Within DFT (r2SCAN), NaSrP (P4/nmm) is found to have a density of 3.06 g/cm³, an energy above competing phases of 26 meV/atom and a cohesive energy of 3.05 eV/atom. Within DFT (r2SCAN), Ir1 Sb1 Sc1 (F-43m) is found to have a volume of 20.9 Å³ per atom. Within hybrid DFT (HSE06), Br3 Cl3 Cu1 Nb1 (R3) is found to have a theoretical band gap of 1.49 eV. Within DD-r2SCANH with spin-orbit coupling, Ac2 Ca1 Te4 (I-42d) is found to have a theoretical band gap of 2.09 eV. Within DFT (r2SCAN), Pt1 Zn1 Zr2 (Fm-3m) is found to have a share of sunlight that a flat surface absorbs of 42 %, a plasmonic quality −ε1/ε2 at 633 nm of 0.47, a reflectance at 633 nm of 52 % and a transmittance of daylight through a film 10 nm thick of 48 %. AgCuSe2 (P-4m2) was studied in DFT (PBEsol), where its logarithmic mean energy of the phonons that couple equals 5.9 meV, its London penetration depth without defects equals 57 nm, its coherence length without defects equals 356 nm, its spread of the superconducting gap over the Fermi surface equals 31 % and its product of λ and the phonons' mean square energy equals 74 meV². Within DFT (r2SCAN), BaCu2S2 (I4/mmm) is found to have a hole mass in the heaviest direction of 3.86 mₑ, a holes' distance to the next band at their edge of 0.00 eV, a least vertical distance from the electrons' band to the next, near its edge of 1.21 eV and a holes' least distance to the next band, among the states near their edge of 0.00 eV. Within DFT (r2SCAN), Li2MgSi (F-43m) is found to have a magnetic moment of 0.00 μB per atom. Within r2SCAN+rVV10, TlInF6 (R-3) is found to have a largest Brillouin figure n⁷p²/ρv of 86.2 10⁻⁹ m² s/kg, a change of the mean refractive index with pressure of 10.85 10⁻³ per GPa, a largest stress-optic coefficient of 16.23 per TPa and a largest acousto-optic figure of merit for longitudinal sound of 8.20 10⁻¹⁵ s³/kg. Within DFT (r2SCAN), Cd2 I1 P1 (P-42c) is found to have a formation energy of -0.38 eV per atom. Ac2 O3 (P-3m1) was studied in DFT (r2SCAN), where its electronic permittivity equals 4.21. Within DFT (PBEsol), cubic Laves phase MgZn2 (wavelength: 250, thickness: 10) is found to have a least plasma energy over polarisations of 6.36 eV, a reflectance at 250 nm of 84 %, a plasmonic quality −ε1/ε2 at 250 nm of 3.93, a lightness L* of 93, a redness a* of 1 and a yellowness b* of -2. Within DFT (r2SCAN), C1 N2 Ta2 W1 (Amm2) is found to have a resistivity at 300 K of a square wire 8 nm wide in r2SCAN of 32.8 μΩ cm. cubic perovskite RbCaH3 was studied in the Bethe-Salpeter equation (on r2SCAN's bands), where its binding energy of the lowest singlet exciton by the Bethe-Salpeter equation equals 0.849 eV, its height of the first bright exciton above the lowest singlet equals 77 meV, its separation of the lowest singlet from the first that isn't dark equals 77 meV, its total oscillator strength of the first bright exciton equals 9.09 per nm³, its best-polarised oscillator strength of the first bright exciton equals 9.1 per nm³ and its height of the lowest singlet exciton above the lowest triplet equals 370.4 meV. Within DFT (PBEsol), pyrite-type PtBi2 is found to have a volume of 25.3 Å³ per atom. When PtBi2 (Pa-3) is measured, the volume is 25.09 Å³/atom (diffraction). Ba2MgMoO6 (Fm-3m) was studied in a calculation of effective masses (r2SCAN on HSE06's structure, without spin-orbit coupling), where its hole mass in the lightest direction equals 2.27 mₑ, its hole mass in the heaviest direction equals 2.27 mₑ, its holes' distance to the next band at their edge equals 0.00 eV, its electrons' least distance to the next band, among the states near their edge equals 0.77 eV, its holes' least distance to the next band, among the states near their edge equals 0.00 eV and its mean mass of the heavier carrier in r2SCAN equals 2.27 mₑ. I4 Rb1 Tl3 (Pm-3m) was studied in r2SCAN+rVV10, where its binding energy of the lowest exciton with the ions' screening equals 0.0499 eV, its radius of the lowest exciton with the ions' screening equals 15.9 Å, its phonon energy under which nine tenths of the ions' screening lies equals 14 meV, its share by which the ions weaken the lowest exciton's binding equals 51 % and its ratio of the direct exciton's binding energy to the energy of the highest polar phonons equals 3.56. K2PbSnO3 (P21) was studied in DFT (PBEsol), where its volume equals 21.8 Å³ per atom. As3 Hf2 Si1 (P-4m2) was studied in phonons alone in PBEsol, at 300 K, where its mean free path of electrons at 300 K equals 7.8 nm. RbNaO (P4/nmm) was studied in DFT (r2SCAN), where its magnetic moment equals 0.00 μB per atom. Within r2SCAN+D4, I2 Si1 (R-3m) is found to have a volume of 34.9 Å³ per atom. Within r2SCAN+rVV10, KInTe2 (I4/mcm) is found to have a formation energy of -0.88 eV per atom. Within DFT (r2SCAN), F1 Mg1 N1 Zn1 (P-6m2) is found to have a density of 4.29 g/cm³, an energy above competing phases of 220 meV/atom and a cohesive energy of 3.65 eV/atom. Li2AgAs (Cmcm) was studied in r2SCAN+rVV10, where its theoretical band gap equals 0.29 eV.